{"compound": "ScIn2GaN4", "space_group": "#156", "method": "DFT (PBEsol)", "calculated minimum direct energy gap [eV]": 0.793}
{"compound": "Ba2Fe4S3Se3", "space_group": "#38", "system": "+3% shear deformation between [010] and [001]", "method": "DFT (r2SCAN)", "remark": "doubtful", "calculated band-gap energy [eV]": 0.0}
{"compound": "W2MoN3", "space_group": "#187", "system": "(0001) in-plane biaxial strain of -1%", "method": "DFT (PBEsol)", "calculated band-gap energy [eV]": 0.0}
{"compound": "NaSbTe2", "space_group": "#156", "method": "HSE06@PBE", "calculated minimum direct energy gap [eV]": 0.682, "measured": "NaSbTe2 (alloy, Fm-3m): band gap 0.47 eV"}
{"compound": "molybdenum mononitride", "space_group": "#194", "method": "PET-OMAD-S (machine-learned potential)", "remark": "without LO-TO splitting", "ω_max(Γ) [cm^-1]": 618}
{"compound": "α-tin(II) selenide", "space_group": "#62", "system": "under uniaxial strain of +0.75% in the [010] direction", "method": "GW (G0W0 from PBE)", "calculated minimum direct energy gap [eV]": 0.976, "measured": "unstrained SnSe (orthorhombic layered Pmcn, Pnma): smallest direct gap 1.05 eV (300 K, polarised white-light reflection/transmission)"}
{"compound": "TiNbMo2N4", "space_group": "#8", "system": "under an applied pressure of 3 GPa", "method": "MACE-MPA-0 (machine-learned potential)", "volume [Å^3/atom]": 10}
{"compound": "M'-LuTaO4", "space_group": "P2/c", "system": "+1.5% uniaxial strain along [010]", "method": "SevenNet-l3i5 (machine-learned potential)", "volume [Å^3/atom]": 13, "measured": "unstrained LuTaO4 (P2/c): volume 11.92 Å³/atom (diffraction)"}
{"compound": "PbRu3O8", "space_group": "#65", "system": "(001) in-plane biaxial strain of -0.5%", "method": "DFT (PBE)", "DOS within ~0.4 eV of E_F [states/eV per atom]": 0.613, "strain energy per atom [meV per atom]": 0.524, "average in-plane normal stress (+ tensile, − compressive) [GPa]": -1.260}
{"compound": "VReS2Te2", "space_group": "#187", "system": "using the MoReS2Te2 cell parameters", "method": "r²SCAN+rVV10", "net spin moment [Bohr magnetons per atom]": 0.2}
{"compound": "InGa2AlO6", "space_group": "#8", "method": "DFT (PBE)", "frequency of the lowest Γ-point optical mode (negative values denote imaginary frequencies) [cm^-1]": 88.10}
{"compound": "zincblende gallium(III) arsenide", "system": "under uniaxial strain of +1% in the [111] direction", "method": "DFT (r2SCAN)", "strain energy per atom [meV per atom]": 0.979, "tension-positive uniaxial stress [GPa]": 1.393}